Computed values

VAlO3 (R-3) by r2SCAN => computed bandgap energy 0.00 eV
TiCrMo (Imma) by r2SCAN => density of states within about 0.2 eV of the Fermi energy 0.547 states/eV per atom
4Hb-tantalum disulphide (P6_3/mmc), -0.5% biaxial strain in the (0001) plane by HSE06+D3(BJ) => density of states within about 0.4 eV of the Fermi energy 0.401 states/eV per atom, total energy per atom referenced to zero strain 0.807 meV atom⁻¹, mean in-plane stress σ∥ (positive = tensile) -1.423 GPa
Al7As5Sb2 (R3m), at 6 GPa by HISS => average volume per atom 22.7 Å^3/atom
CsAgPo (P4/nmm) by HSE06 => average volume per atom 38.8 Å^3/atom
ReNi8 (I4/mmm) by r2SCAN (remark: without LO-TO splitting) => ω_max(Γ) 299 cm⁻¹
KCa2InBr6 (R3) by PBEsol => average volume per atom 33.8 Å^3/atom
InGaPSb (R3m), +1.2% uniaxial strain along [0001] by PBEsol => lowest optical phonon frequency at Γ (imaginary shown as negative) 32.35 cm⁻¹
FrK2F3 (P-3m1), +2.4% uniaxial strain along [0001] by PBEsol => lowest optical phonon frequency at Γ (imaginary shown as negative) 48.33 cm⁻¹, mean clamped-ion dielectric constant 2.295, directionally averaged long-wavelength refractive index 1.515, optical anisotropy Δn (ne − no) -0.036
GeSiC2 (R3m) by SOGGA11 (remark: doubtful: the gap is so narrow that the bands may be crossed or inverted) => computed bandgap energy 0.02 eV
Zr2S (P6_3/mmc), +0.75% uniaxial strain along [0001] by PBEsol => average volume per atom 19.8 Å^3/atom
KZrSbO5 (C2/c) by r2SCAN (remark: doubtful) => direction-averaged hole mass mh (harmonic mean) 0.756 m_e
HfPtSi (F-43m) by SCAN+rVV10 => effective mass of electrons 1.08 m_e
Nb3B4 (Immm) by PET-OMAD-S (machine-learned potential) (remark: without LO-TO splitting) => ω_max(Γ) 724 cm⁻¹
HfTaNb (Imma) by PBEsol => polycrystalline longitudinal sound velocity 3.993 km/s, transverse wave speed cT in a polycrystalline solid 1.614 km/s, Debye temperature from elastic constants 202.8 K [lab value: HfTaNb (alloy, Im-3m): Debye temperature = 189 K (calorimetric, relaxation calorimetry)]
LuAgSSe (R-3m) by r2SCAN => average volume per atom 22.5 Å^3/atom